Compound; Symmetry; System; Method; Remark; Theoretical energy gap [eV]; lab value
K2AgAuH6; I4/mmm, no. 139; -; DD-r2SCANH; -; 3.12; -
Na2Be2SbAs; P-3m1, no. 164; 2/2 superlattice; hybrid DFT (HSE06); -; 1.26; -
Rb2AuBr; R3m, no. 160; -; sX-LDA; -; 2.39; -
AcCuOTe; P4/nmm, no. 129; -; PBEsol+U+SOC; -; 1.21; -
TaWRu; Amm2, no. 38; -; HSE12; -; 0.00; -
La2PtCu; Amm2, no. 38; (100)-plane biaxial strain: -3.6%; hybrid DFT (HSE06); -; 0.00; -
Mg2ZrO4; Pbam, no. 55; at the lattice parameters of Mg2TiO4; DFT (r2SCAN); -; 4.18; -
InB3N4; P-43m, no. 215; at 3 gigapascals; M06-SX; -; 5.04; -
Cu4ZrS4; I-42m; +1.6% biaxial strain in the (110) plane; HISS; -; 3.23; -
Na2O (disodium oxide); Fm-3m, no. 225; -; DFT (LDA); -; 1.99; -
Sr3ZnN2O; P4/mmm, no. 123; -; r2SCANh; -; 1.85; -
Rh4PtAl5; P4/mmm, no. 123; -; HSEsol; -; 0.00; -
SrGaBS4; P4/nbm, no. 125; -; hybrid DFT (HSE06); -; 3.63; -
Zn3STe2; C222, no. 21; -; DFT (PBEsol); -; 0.32; -
SrCu2O2; I41/amd, no. 141; -; mTASK; doubtful: the run may have ended in a false, metastable or unconverged electronic or spin state; 2.32; band gap = 3.2 eV (p-type)
CsKCd2AsP; C2/m, no. 12; -; HISS; -; 1.04; -
Nb7Au; P4/mmm; -; DFT (r2SCAN); -; 0.00; -
RuAsTe; P21/c, no. 14; -; hybrid DFT (HSE06); -; 1.70; -
Y4HfZrZn6; C2/m, no. 12; -; WC; -; 0.00; -
Pb3Sn2Se4Te; R3m, no. 160; strained +6.75% in shear between [0001] and [1-100]; hybrid DFT (HSE06); -; 0.42; -
HgZnCdSe3; Cc; -2% uniaxial strain along [010]; hybrid DFT (HSE06); -; 1.09; -
Zn3V2O8; Cmce; -; hybrid DFT (HSE06); -; 4.51; band gap = 2.96 eV (powder, UV-vis absorption edge with integrating sphere)
Ca2ZnNi2; Immm, no. 71; (100)-plane biaxial strain: +1.6%; MS2; -; 0.00; -
tetragonal lead titanium oxide; -; -; GLLB-SC; -; 3.26; -